Calculated properties

rhombohedral NdHgPO (space group R-3m)
functional: MACE-MPA-0 (machine-learned potential)
mean atomic volume: 20.4 Å³/atom

tetragonal YRh2GeP (space group I4mm)
functional: HSE06
mean atomic volume: 16.2 Å³/atom

chalcopyrite CuGaSe2 (space group I-42d)
functional: r2SCAN
mean atomic volume: 21.8 Å³/atom
experiment: volume 21.76 Å³/atom (293 K, diffraction)

PbI2 (space group Pnma)
functional: PBEsol
mean atomic volume: 37.1 Å³/atom
experiment: PbI2 (R-3m): volume 41.84 Å³/atom (diffraction)

orthorhombic Ni3Cu3Ga2 (space group Pmmm)
functional: PBEsol
mean atomic volume: 11.4 Å³/atom

orthorhombic CsYHgSe3 (space group Cmcm), -0.75% uniaxial strain parallel to [010]
functional: PBEsol
mean atomic volume: 30.4 Å³/atom
experiment: unstrained CsYHgSe3 (Cmcm): volume 30.65 Å³/atom (153 K, diffraction)

CaVIrGe2 (space group I-4m2)
functional: SevenNet-l3i5 (machine-learned potential)
mean atomic volume: 18.5 Å³/atom

tetragonal Ni2AuIn (space group P4/mmm)
functional: SCAN+rVV10
mean atomic volume: 14.0 Å³/atom

Ti3Ga4 (space group Immm)
functional: r2SCAN
mean atomic volume: 15.8 Å³/atom

monoclinic TaPt7 (space group C2/m)
functional: r2SCAN
mean atomic volume: 15.5 Å³/atom

zircon-type HfSiO4, -0.5% uniaxial strain parallel to [001]
functional: HSE06
mean atomic volume: 10.6 Å³/atom
experiment: unstrained HfSiO4 (I41/amd): volume 10.73 Å³/atom (diffraction)

monoclinic IrAg2Cu2Al5 (space group Cm)
functional: r2SCAN+rVV10
mean atomic volume: 15.3 Å³/atom

rhombohedral CsRb2Ag3As2 (space group R-3m), -3% equibiaxial strain in (0001)
functional: HSE06
mean atomic volume: 30.7 Å³/atom

tetragonal LiCd2GaSe4 (space group I-4)
functional: MACE-MPA-0 (machine-learned potential)
mean atomic volume: 26.9 Å³/atom

orthorhombic Fe2Pd6Au (space group Fmmm), collinear AFM, moments changing sign from one (110) plane to the next
functional: PBEsol
mean atomic volume: 14.3 Å³/atom

AgBiSiSe4 (space group I-4)
functional: PBE0
mean atomic volume: 28.0 Å³/atom

MgHg2ZnTe4 (space group R3m), R3m order with 10% unlike pairs
functional: PET-MAD-S 1.6+D3(BJ) (machine-learned potential)
mean atomic volume: 32.6 Å³/atom

tetragonal Co4CuIn5 (space group P4/mmm)
functional: PBEsol
mean atomic volume: 14.9 Å³/atom

LuAg4 (space group I4/m)
functional: HSE03
mean atomic volume: 19.2 Å³/atom
experiment: volume 18.50 Å³/atom (diffraction)

monoclinic ZrSn2S4Se2 (space group C2/m), +3% equibiaxial strain in (001)
functional: PET-MAD-S 1.6+D3(BJ) (machine-learned potential)
mean atomic volume: 24.9 Å³/atom

rhombohedral CaInBr3 (space group R3m)
functional: PBEsol
mean atomic volume: 36.2 Å³/atom

tetragonal Hf5Cd4Al (space group P4/mmm), +1.5% equibiaxial strain in (001)
functional: HSE06
mean atomic volume: 20.8 Å³/atom

monoclinic SiTe (space group C2), -0.5% uniaxial strain parallel to [100]
functional: vdW-DF3-opt2
mean atomic volume: 30.5 Å³/atom

tetragonal LaPtAsO (space group P4/nmm)
functional: MACE-MPA-0 (machine-learned potential)
mean atomic volume: 18.2 Å³/atom